Computed values

NbVC₂ [P6̄m2] was studied in DFT (r2SCAN), where its near-Fermi-level density of states (DOS, window half-width ≈ 0.2 eV) equals 0.571 states/eV per atom, its average v_F equals 4.452 10⁵ m/s, its direction-averaged ω_p equals 5.374 eV, its basal-plane Drude plasma energy ħω_p equals 4.623 eV, its unscreened plasma frequency along c equals 6.626 eV and its orientationally averaged ρλ figure of merit equals 8.350 10⁻¹⁶ Ω m².
Within DFT (PBE), CaNi2P2 [I4/mmm] is found to have a near-Fermi-level density of states (DOS, window half-width ≈ 0.2 eV) of 0.450 states/eV per atom.
Within DFT (r2SCAN), beta-LiAg [Pm3̄m] is found to have a near-Fermi-level density of states (DOS, window half-width ≈ 0.2 eV) of 0.272 states/eV per atom, a direction-averaged ω_p of 7.709 eV and an orientationally averaged ρλ figure of merit of 9.876 10⁻¹⁶ Ω m².
Within WC, L12 MgAg3 [Pm-3m] (-2.4% biaxial strain in the (001) plane) is found to have a near-Fermi-level density of states (DOS, window half-width ≈ 0.2 eV) of 0.269 states/eV per atom, an average v_F of 12.27 10⁵ m/s and an average in-plane stress (σ_xx + σ_yy)/2 (tensile > 0) of -1.702 GPa.
Within DFT (r2SCAN), WNbAlC [P-6m2] is found to have a near-Fermi-level density of states (DOS, window half-width ≈ 0.2 eV) of 0.366 states/eV per atom, a polycrystalline shear modulus in the Voigt-Reuss-Hill approximation of 130.6 GPa, a Young's modulus E in the Hill approximation of 323.6 GPa, a single-crystal elastic constant C11 of 360.3 GPa, a single-crystal elastic constant C12 of 89.93 GPa and a single-crystal elastic constant C13 of 155.7 GPa.
α′-Ag3In [Pm-3m] was studied in RPBE, where its near-Fermi-level density of states (DOS, window half-width ≈ 0.2 eV) equals 0.316 states/eV per atom and its average v_F equals 12.01 10⁵ m/s.
Within DFT (PBEsol), Nb₂AlC MAX phase (uniaxially strained by +3.6% along [0001], zero transverse strain) is found to have a near-Fermi-level density of states (DOS, window half-width ≈ 0.2 eV) of 0.413 states/eV per atom, a total energy per atom referenced to zero strain of 16.66 meV per atom and a uniaxial stress σ (positive in tension) of 10.05 GPa.
Within DFT (PBE), β1-Cu₃Al [Fm3̄m] is found to have a near-Fermi-level density of states (DOS, window half-width ≈ 0.2 eV) of 0.273 states/eV per atom and an average v_F of 11.73 10⁵ m/s.
LaRu₂Si₂ [I4/mmm] was studied in DFT (PBEsol), where its near-Fermi-level density of states (DOS, window half-width ≈ 0.2 eV) equals 0.436 states/eV per atom, its direction-averaged ω_p equals 4.315 eV, its basal-plane Drude plasma energy ħω_p equals 3.433 eV, its unscreened plasma frequency along c equals 5.684 eV, its orientationally averaged ρλ figure of merit equals 15.33 10⁻¹⁶ Ω m² and its basal-plane ρλ equals 23.47 10⁻¹⁶ Ω m².
Within DFT (r2SCAN), B2 ruthenium monosilicide is found to have a near-Fermi-level density of states (DOS, window half-width ≈ 0.2 eV) of 0.108 states/eV per atom, a direction-averaged ω_p of 5.730 eV and an orientationally averaged ρλ figure of merit of 18.02 10⁻¹⁶ Ω m².
In the lab, unstrained NiSi2 (Fm-3m) shows a plasma energy of 4.6 eV. nickel disilicide [Fm3̄m] (+4.5% [001]/[110] shear strain) was studied in DFT (PBE), where its near-Fermi-level density of states (DOS, window half-width ≈ 0.2 eV) equals 0.309 states/eV per atom, its average v_F equals 6.523 10⁵ m/s, its direction-averaged ω_p equals 5.708 eV, its orientationally averaged ρλ figure of merit equals 12.06 10⁻¹⁶ Ω m², its total energy per atom referenced to zero strain equals 5.592 meV per atom and its τ equals 3.206 GPa.
Within DFT (r2SCAN), hexagonal niobium diboride (+2% (112̄0) biaxial strain, out-of-plane dimension fixed) is found to have a near-Fermi-level density of states (DOS, window half-width ≈ 0.2 eV) of 0.357 states/eV per atom, an average v_F of 8.029 10⁵ m/s, a direction-averaged ω_p of 8.385 eV, an orientationally averaged ρλ figure of merit of 6.197 10⁻¹⁶ Ω m², a total energy per atom referenced to zero strain of 15.70 meV per atom and an average in-plane stress (σ_xx + σ_yy)/2 (tensile > 0) of 13.02 GPa.
Within DFT (LDA), WCo₂Al [P4/mmm] is found to have a near-Fermi-level density of states (DOS, window half-width ≈ 0.2 eV) of 0.431 states/eV per atom and an average v_F of 4.030 10⁵ m/s.
Within DFT (r2SCAN), Ag₂Ga₃ [P3̄m1] is found to have a near-Fermi-level density of states (DOS, window half-width ≈ 0.2 eV) of 0.348 states/eV per atom, a single-crystal elastic constant C11 of 74.02 GPa, a single-crystal elastic constant C12 of 84.18 GPa, a single-crystal elastic constant C13 of 61.51 GPa, a single-crystal elastic constant C33 of 82.91 GPa and a single-crystal elastic constant C44 of -3.36 GPa.
Within DFT (r2SCAN), rock-salt indium monotelluride is found to have a near-Fermi-level density of states (DOS, window half-width ≈ 0.2 eV) of 0.469 states/eV per atom and an average v_F of 9.663 10⁵ m/s.
TaMoN [P3m1] (at the lattice parameters of HfMoN) was studied in DFT (PBEsol), where its near-Fermi-level density of states (DOS, window half-width ≈ 0.2 eV) equals 0.666 states/eV per atom, its average v_F equals 5.115 10⁵ m/s, its direction-averaged ω_p equals 6.135 eV, its basal-plane Drude plasma energy ħω_p equals 5.938 eV, its unscreened plasma frequency along c equals 6.513 eV and its orientationally averaged ρλ figure of merit equals 7.413 10⁻¹⁶ Ω m².
When K (Im-3m) at ambient pressure is measured, the C12 is 3.153 GPa (single crystal). When K (bcc, Im-3m) at ambient pressure is measured, the shear modulus is 1.3 GPa, the Young's modulus is 3.53 GPa and the C11 is 3.71 GPa (single crystal, 295 K). K [Im-3m] (at 6 GPa) was studied in DFT (PBEsol), where its near-Fermi-level density of states (DOS, window half-width ≈ 0.2 eV) equals 0.721 states/eV per atom, its average v_F equals 7.011 10⁵ m/s, its polycrystalline shear modulus in the Voigt-Reuss-Hill approximation equals 3.29 GPa, its Young's modulus E in the Hill approximation equals 9.38 GPa, its single-crystal elastic constant C11 equals 22.84 GPa and its single-crystal elastic constant C12 equals 20.47 GPa.
Cr₃Ge [Pm3̄n] (at the lattice parameters of Cr₃Si) was studied in DFT (LDA), where its near-Fermi-level density of states (DOS, window half-width ≈ 0.2 eV) equals 0.686 states/eV per atom and its highest spin magnetic moment among all atomic sites equals 0.000 Bohr magnetons.
L12 ZrAl3 [Pm-3m] was studied in DFT (PBEsol), where its near-Fermi-level density of states (DOS, window half-width ≈ 0.2 eV) equals 0.447 states/eV per atom, its average v_F equals 7.168 10⁵ m/s, its direction-averaged ω_p equals 6.732 eV and its orientationally averaged ρλ figure of merit equals 9.470 10⁻¹⁶ Ω m².
Within DFT (PBEsol), LaAl₂Ge₂ [P3̄m1] is found to have a near-Fermi-level density of states (DOS, window half-width ≈ 0.2 eV) of 0.366 states/eV per atom, a direction-averaged ω_p of 4.381 eV, a basal-plane Drude plasma energy ħω_p of 5.158 eV, an unscreened plasma frequency along c of 2.092 eV, an orientationally averaged ρλ figure of merit of 17.77 10⁻¹⁶ Ω m² and a basal-plane ρλ of 13.20 10⁻¹⁶ Ω m².
B2 VRu [Pm-3m] (+3.6% shear strain between [001] and [110]) was studied in TPSS, where its near-Fermi-level density of states (DOS, window half-width ≈ 0.2 eV) equals 1.567 states/eV per atom, its average v_F equals 3.070 10⁵ m/s, its total energy per atom referenced to zero strain equals 6.429 meV per atom and its τ equals 4.144 GPa.
D019 Ti₃Sn [P6₃/mmc] was studied in DFT (LDA), where its near-Fermi-level density of states (DOS, window half-width ≈ 0.2 eV) equals 1.018 states/eV per atom.
L12 ZrIr3 [Pm-3m] was studied in r2SCAN+rVV10, where its near-Fermi-level density of states (DOS, window half-width ≈ 0.2 eV) equals 0.650 states/eV per atom and its average v_F equals 5.279 10⁵ m/s.
Hf₂TiC₃ [P3̄m1] was studied in DFT (r2SCAN), where its near-Fermi-level density of states (DOS, window half-width ≈ 0.2 eV) equals 0.126 states/eV per atom.
HfTaN₂ [P6̄m2] was studied in PW91, where its near-Fermi-level density of states (DOS, window half-width ≈ 0.2 eV) equals 0.322 states/eV per atom and its average v_F equals 4.922 10⁵ m/s.
MgCu2-type BaPd₂ was studied in DFT (PBEsol), where its near-Fermi-level density of states (DOS, window half-width ≈ 0.2 eV) equals 0.257 states/eV per atom, its polycrystalline shear modulus in the Voigt-Reuss-Hill approximation equals 31.79 GPa, its Young's modulus E in the Hill approximation equals 85.35 GPa, its single-crystal elastic constant C11 equals 119.2 GPa, its single-crystal elastic constant C12 equals 75.81 GPa and its single-crystal elastic constant C44 equals 41.09 GPa.
Within DFT (LDA), L12 ScPd₃ is found to have a near-Fermi-level density of states (DOS, window half-width ≈ 0.2 eV) of 0.661 states/eV per atom and an average v_F of 3.711 10⁵ m/s.
NiAs-type NiTe [P63/mmc] was studied in DFT (LDA) (remark: doubtful), where its near-Fermi-level density of states (DOS, window half-width ≈ 0.2 eV) equals 0.511 states/eV per atom.
HfZrN₂ [P4/nmm] was studied in WC, where its near-Fermi-level density of states (DOS, window half-width ≈ 0.2 eV) equals 0.307 states/eV per atom.
Within DFT (LDA), B2 MgAg [Pm3̄m] is found to have a near-Fermi-level density of states (DOS, window half-width ≈ 0.2 eV) of 0.269 states/eV per atom, an average v_F of 13.01 10⁵ m/s, a direction-averaged ω_p of 8.713 eV and an orientationally averaged ρλ figure of merit of 8.923 10⁻¹⁶ Ω m².
ZrW₂ [Fd3̄m] was studied in DFT (PBE), where its near-Fermi-level density of states (DOS, window half-width ≈ 0.2 eV) equals 0.463 states/eV per atom.
TaNbRu2 [P4/mmm] was studied in DFT (PBEsol), where its near-Fermi-level density of states (DOS, window half-width ≈ 0.2 eV) equals 0.874 states/eV per atom, its average v_F equals 3.960 10⁵ m/s, its polycrystalline shear modulus in the Voigt-Reuss-Hill approximation equals 88.33 GPa, its Young's modulus E in the Hill approximation equals 237.6 GPa, its single-crystal elastic constant C11 equals 422.9 GPa and its single-crystal elastic constant C12 equals 151.4 GPa.